## K (Im-3m), -1% uniaxial strain along [110]
GGA-PBEsol results
density: 0.906 g/cm³
average nearest-neighbour interatomic distance: 4.506 angstrom
distance from potassium to the closest atom in its first coordination shell: 4.506 angstrom
largest K–ligand distance in the first coordination shell: 4.569 angstrom
average strain perpendicular to the loading direction: 1.046 %
observed: unstrained K (Im-3m): density = 860 kg/m³ (at STP)

## Ga₂AlN₃ (No. 156)
GGA-PBEsol results
remark: without LO-TO splitting
highest-frequency Γ mode without LO–TO splitting: 746 cm⁻¹

## ScAl2In (P4/mmm)
GGA-PBE results
density of states within about 0.4 eV of the Fermi energy: 0.379 states/eV per atom
formation energy referenced to the Pm-3m phases of ScAl₃ and ScIn₃: 55.40 meV atom⁻¹

## GaAl₂NP₂ (No. 156), -2.25% biaxial strain parallel to (0001)
PBE0 results
theoretical lowest direct band-gap energy E_dir: 1.468 eV

## magnesium metagermanate (No. 167)
GGA-PBE results
average volume per atom: 11.6 Å³ per atom
observed: MgGeO3 (C2/c): volume = 10.88 Å³/atom (293 K, diffraction)

## delafossite copper gallium oxide, uniaxial strain ε = +1.2% along [0001]
LDA results
theoretical lowest direct band-gap energy E_dir: 1.686 eV
observed: unstrained CuGaO2 (Pna21): band gap = 1.47 eV (powder, diffuse reflectance absorption edge)

## germanium carbide (No. 166), uniaxial [0001] strain of +2.4%, laterally clamped
GLLB-SC results
directional harmonic mean hole mass ⟨1/mh*⟩⁻¹: 0.278 mₑ

## Sr₂Pb (No. 62)
GGA-PBEsol results
GH: 13.13 GPa
VRH Young's modulus: 33.17 GPa
isotropic Poisson ratio (VRH): 0.263
isotropic aggregate VP: 2.695 km s⁻¹
isotropic aggregate VS: 1.527 km s⁻¹
ΘD (elastic): 150.9 K

## LiNO3 (R-3c)
GLLB-SC results
remark: doubtful
electron effective mass m*: 2.55 mₑ

## indium triphosphide (No. 166)
WC results
density of states within about 0.2 eV of the Fermi energy: 0.130 states/eV per atom

## zinc blende ZnO, at a pressure of 15 GPa
RPBE results
directional harmonic mean hole mass ⟨1/mh*⟩⁻¹: 0.418 mₑ
observed: ZnO (wurtzite, P63mc) at ambient pressure: hole mass = 0.59 m_e

## B₂AsSb (No. 160), +4.5% biaxial strain parallel to (11-20)
GGA-PBEsol results
average volume per atom: 17.0 Å³ per atom